DFT results

| Compound | Symmetry | System | Theory | Atomic volume [A^3/atom] | measured |
|---|---|---|---|---|---|
| YCuP2 | I-4m2 | - | DFT (PBEsol) | 17.0 | YCuP2 (Cmme): volume 17.13 Å³/atom (diffraction) |
| BiSb₅As₃Se₃ | Cm, No. 8 | - | DFT (PBEsol) | 25.0 | - |
| ZrCu₄S₄ | I4̄2m, No. 121 | (110) plane strained biaxially by -1.6% | DFT (PBEsol) | 17.4 | - |
| AgCoTe₄ | P2/m, No. 10 | at p = 1 GPa | BLYP | 28.4 | - |
| TaWMoP3 | R3 | - | DFT (PBEsol) | 14.6 | - |
| NiZrAs | P6₃/mmc, No. 194 | - | DFT (PBEsol) | 15.6 | - |
| Zn4S3Te | I-42m | - | r2SCAN+D4 | 21.3 | - |
| Mo₂WTaP₄ | Fmm2, No. 42 | - | r2SCAN+SOC | 14.8 | - |
| TlSrBaRbI₆ | R3, No. 146 | - | r2SCAN meta-GGA | 51.7 | - |
| Zr2In | I4/mmm | - | HSEsol | 21.9 | - |
| TaLuAs₂ | P6₃/mmc, No. 194 | - | mBEEF | 19.3 | - |
| Ba2Ca6ZnAg3 | I4mm | - | DFT (PBEsol) | 31.7 | - |